| compound | symmetry | case | method | computed energy band gap [eV] | measured |
|---|---|---|---|---|---|
| orthorhombic Cs2MgIBr3 | Immm | - | HISS | 4.86 | - |
| rhombohedral sodium gallate | R-3m | - | PBEsol | 1.19 | - |
| tetragonal InGa5P6 | P-4m2 | in the unit cell of InGa5As6 | mTASK | 1.91 | - |
| tetragonal AlRh | I41/amd | in the unit cell of AlCu | HSE06 | 0.00 | - |
| orthorhombic ordered Ca0.25Sr0.75S | Cmmm | - | r2SCAN | 2.87 | - |
| orthorhombic Ga2B3As3Sb2 | Imm2 | - | HSE06 | 0.00 | - |
| monoclinic ordered Cd0.25Zn0.75Se | Pm | - | HSE06 | 2.07 | Cd0.25Zn0.75Se (alloy, F-43m): band gap = 2.46 eV (film, 15 K, photoluminescence) |
| rhombohedral BaLaNO | R3m | +1.5% biaxial strain parallel to (10-10) | HSE06 | 2.04 | - |
| cubic NaAg3ZrSe4 | P-43m | - | HSE06 | 2.10 | - |
| monoclinic PbBrI | C2/m | - | r2SCAN+rVV10+SOC | 2.02 | - |
| monoclinic TeCl3 | Cm | under 4 GPa pressure | LDA+SOC | 2.41 | - |
| rhombohedral Ga3BAs4 | R3m | in the unit cell of Ga3BP4 | PBEsol | 0.20 | - |
| monoclinic InCuSb2 | P2/m | in the unit cell of InAuSb2 | r2SCAN | 0.00 | - |
| orthorhombic CuGaSSe | I212121 | - | PBEsol+U | 1.11 | CuGaSSe (I-42d): optical gap = 1.92 eV (absorption) |
| thortveitite-type In2Ge2O7 | C2/m | - | DD-RSH-CAM | 5.65 | band gap = 4.43 eV |
| CoAsO4 | C2/m | at 4 GPa | HSE06+D3(BJ) | 4.27 | - |
| BaScSn | P4/nmm | - | HSE06 | 0.00 | - |
| LaYCo2 | Amm2 | - | HSE06 | 0.00 | - |
| orthorhombic InGaAlP3 | Pmm2 | - | HISS | 2.50 | - |
| LaScO3 | P-6m2 | - | LDA (VWN) | 1.41 | LaScO3 (Pnma): band gap = 6.0 eV (onset of optical conductivity) |
| orthorhombic Ba2CuO3 | Immm | - | HISS | 0.00 | - |
| tetragonal GaAl4P2As3 | I-4m2 | under uniaxial strain of +1.5% in the [110] direction, other dimensions fixed | HISS | 2.42 | - |
| cubic Ag3VTe4 | P-43m | - | vdW-DF | 0.43 | - |
| TlAlS2 | C2/c | - | DD-RSH-CAM | 2.50 | - |